[DFT-PBEsol] TaVNb2O10 in Cm: V/N = 13.2 A^3/atom
[DFT-PBEsol] cubic Laves phase NbCr₂: V/N = 13.5 A^3/atom [measured: volume 14.13 Å³/atom (diffraction)]
[DFT-PBE] Na₃VAs₂ in Ibam: V/N = 23.6 A^3/atom
[SevenNet-l3i5 (machine-learned potential)] Cs₂CaCl₄ in I4/mmm: V/N = 36.8 A^3/atom